orthorhombic CuO (space group #63), pressurized to 1 GPa by DFT (LDA) => volume 10 Å³/atom; vs observed: CuO (C2/c) at ambient pressure: volume 10.13 Å³/atom (diffraction)
alpha-O₂Te (space group #92), uniaxial strain ε = -1.2% along [110] by DFT-PBE => hole mass (harmonic mean over directions) 2.312 m_e
high quartz (O₂Si), -2% (101̄0) biaxial strain by DFT-r2SCAN (remark: doubtful) => energy relative to the unstrained cell 8.215 meV/atom
Nb5MoC3N3 (space group P3m1), +1.5% biaxial strain in the (0001) plane by DFT-PBEsol => density of states within about 0.4 eV of the Fermi level 0.459 states/eV per atom
Ti3Mn (space group Pm-3m) by DFT-r2SCAN (remark: doubtful) => volume 17 Å³/atom
tetragonal ordered CuSe₀.₂₅Te₀.₇₅ (space group #99) by rev-vdW-DF2 => density of states within about 0.2 eV of the Fermi level 0.546 states/eV per atom
ordered TiS₁.₅Se₀.₅, ultrathin sheet, uniaxial Δa/a_0 = -2%, with a the shortest lattice vector by revPBE => electron affinity 5.7 eV
Na3MnCPO7 (space group P21/m) by DFT-PBEsol => largest spin moment on one atom 4.475 μB
Ca3Mn2O7 (space group Cmc21), -1.5% uniaxial strain along [001] by DFT-r2SCAN => mean electron mass 0.64 m_e
LuTaO4 (space group P1) by AM05 => calculated band gap 3.3 eV
tetragonal As₃InZn₄ (space group #123) by DFT-PBEsol => density of states within about 0.2 eV of the Fermi level 0.173 states/eV per atom, shear modulus (Hill average) 12.97 GPa, Young's modulus (Hill average) 35.37 GPa, elastic constant C11 89.96 GPa, elastic constant C12 15.02 GPa, elastic constant C13 26.50 GPa
In3GaP3As (space group R3m), -1% biaxial strain in the (0001) plane by GFN1-xTB (tight binding) => volume 25 Å³/atom
hexagonal CO₃Tl₂ (space group #193) by DFT-PBE => calculated band gap 0.6 eV
NbPdS₆Ta, ultrathin sheet by r2SCAN+rVV10 => work function 5.6 eV
trigonal ordered Ti₁.₅Hf₁.₅AlC₂ (space group #164) by PET-OMat-S (machine-learned potential) => shear modulus (Hill average) 112.7 GPa, Young's modulus (Hill average) 271.7 GPa, elastic constant C11 317.2 GPa, elastic constant C12 82.60 GPa, elastic constant C13 71.70 GPa, elastic constant C33 297.7 GPa
orthorhombic MnTe (space group #36), uniaxial strain ε = +1.5% along [010] by DFT-PBEsol => lattice constant a 4.357 Å, lattice constant b 7.488 Å, lattice constant c 7.149 Å, density 5.198 g/cm³, mean distance to the nearest neighbour 2.660 Å, shortest distance from Te to its first shell of neighbours 2.660 Å; vs observed: unstrained MnTe (hexagonal, P63/mmc): density 6 g/cm³ (298 K)
rhombohedral Bi₂Mn₃Zr₃ (space group #155), ferromagnetic by DFT-PBE => calculated band gap 0.0 eV
rhombohedral GaO₃Sc (space group #155) by DFT (LDA) (remark: doubtful: it includes the strain energy of another functional's geometry) => energy of formation -3.0 eV/atom
NaCl-type CHf by PBE+SOC => density of states within about 0.2 eV of the Fermi level 0.135 states/eV per atom
orthorhombic ordered Si₀.₅Ge₀.₅ (space group #44) by DFT-PBEsol => shear modulus (Hill average) 56.43 GPa, Young's modulus (Hill average) 137.5 GPa, Poisson's ratio (Hill average) 0.218, Vickers hardness (empirical estimate) 8.521 GPa, longitudinal speed of sound in a polycrystal 6.310 km/s
orthorhombic CoFe₂Ni (space group #65) by EAM (force field) (remark: without LO-TO splitting) => top optical phonon 297 cm-1
Li4Cr3Mn3O12 (space group F222) by PBE+U => energy of formation -2.2 eV/atom
rhombohedral CaS₈Ti₄ (space group #166), uniaxial strain ε = +2% along [112̄0] by DFT-PBE => density of states within about 0.4 eV of the Fermi level 0.481 states/eV per atom, energy relative to the unstrained cell 2.808 meV/atom, uniaxial stress, positive in tension 2.183 GPa
zinc-blende CdS by DFT-PBE => density 4.635 g/cm³, mean distance to the nearest neighbour 2.562 Å, lattice constant a 5.916 Å, mean distance from the Cd site to its 4 nearest neighbours 2.562 Å; vs observed: density 4.82 g/cm³ (cubic), a = 5.818 Å (β (cubic))